Computed values

crystal & space group & case & method & average volume per atom [Å^3/atom] & measured \\
\hline
MgBeCl4 & I-4 & - & PBE & 27.2 & - \\
monoclinic KNaMn$_{2}$O$_{4}$ & P2$_{1}$/m, no. 11 & - & r2SCAN+rVV10 & 12.1 & - \\
tetragonal U$_{9}$Si$_{2}$C$_{8}$ & I4/mmm, no. 139 & - & PBE & 15.5 & - \\
monoclinic BeFeF$_{5}$ & C2/c, no. 15 & - & r2SCAN+U & 12.8 & - \\
DyI3 & Cmcm & - & rev-vdW-DF2 & 35.7 & - \\
rhombohedral Rb$_{3}$Cu$_{3}$Sb$_{2}$ & R$\bar{3}$m, no. 166 & - & HSE06 & 32.2 & - \\
orthorhombic TaFeGe & Ima2, no. 46 & non-spin-polarized & r2SCAN & 13.9 & - \\
rhombohedral Np$_{12}$Ir$_{7}$ & R$\bar{3}$, no. 148 & - & r2SCAN & 24.0 & - \\
tetragonal CdAlCl$_{5}$ & I$\bar{4}$, no. 82 & - & HSEsol & 24.6 & - \\
orthorhombic CsPbCl$_{3}$ & Fddd, no. 70 & - & r2SCAN+rVV10 & 39.6 & CsPbCl3 (Pm-3m): volume = 35.22 Å³/atom (diffraction) \\
rhombohedral BiGaF$_{6}$ & R$\bar{3}$, no. 148 & - & r2SCAN & 11.2 & - \\
KDyS2 & R-3m & - & rev-vdW-DF2 & 25.4 & volume = 25.68 Å³/atom (294 K, diffraction) \\
hexagonal KCr$_{2}$SbO$_{6}$ & P6$_{3}$22, no. 182 & - & r2SCAN & 15.2 & - \\
hexagonal Ta$_{2}$ICl & P$\bar{6}$, no. 174 & - & r2SCAN+rVV10 & 28.2 & - \\
orthorhombic YPd$_{2}$Si & Pnma, no. 62 & - & r2SCAN & 17.5 & - \\
tetragonal Cu$_{2}$ZnSiTe$_{4}$ & P$\bar{4}$2c, no. 112 & - & r2SCAN & 26.6 & - \\
monoclinic H$_{3}$Cl$_{3}$O$_{2}$ & Cm, no. 8 & - & rev-vdW-DF2 & 17.2 & - \\
monoclinic Li$_{2}$AgCuO$_{4}$ & P2/c, no. 13 & non-spin-polarized & r2SCAN & 10.2 & - \\
monoclinic CuCdFe$_{4}$O$_{8}$ & Cm, no. 8 & - & r2SCAN & 11.2 & - \\
triclinic Cs$_{4}$CoFe$_{3}$O$_{8}$ & P1, no. 1 & - & r2SCAN+U & 18.6 & - \\
IrSBr & P-3 & - & r2SCAN+rVV10 & 20.1 & - \\
cubic BaOs$_{4}$As$_{12}$ & Im$\bar{3}$, no. 204 & - & r2SCAN & 18.8 & - \\
SiB2O5 & C2 & - & r2SCAN0 & 8.5 & - \\
hexagonal KMo$_{2}$Se$_{2}$ & P$\bar{6}$m2, no. 187 & - & r2SCAN & 27.3 & - \\
orthorhombic RbBi$_{2}$IF$_{6}$ & Cmmm, no. 65 & - & r2SCAN+rVV10 & 19.8 & - \\
orthorhombic ThGeF$_{8}$ & Cmcm, no. 63 & - & r2SCAN+rVV10 & 15.2 & - \\
orthorhombic KBeH$_{3}$ & Immm, no. 71 & - & r2SCAN & 19.6 & KBeH3 (P21/c): volume = 16.82 Å³/atom (diffraction) \\
tetragonal Li$_{2}$CrTi$_{2}$OF$_{14}$ & I4$_{1}$/a, no. 88 & - & r2SCAN+rVV10 & 12.4 & - \\
L21 Co$_{2}$FeAl & - & - & PBE & 11.6 & - \\
hexagonal Lu$_{3}$Co$_{2}$In$_{4}$ & P$\bar{6}$, no. 174 & - & r2SCAN & 20.6 & - \\
monoclinic RbFe(SO$_{4}$)$_{2}$ & C2/m, no. 12 & - & r2SCAN & 15.5 & - \\
rhombohedral Gd$_{2}$Cr$_{3}$Pt$_{15}$ & R$\bar{3}$m, no. 166 & - & r2SCAN & 15.9 & - \\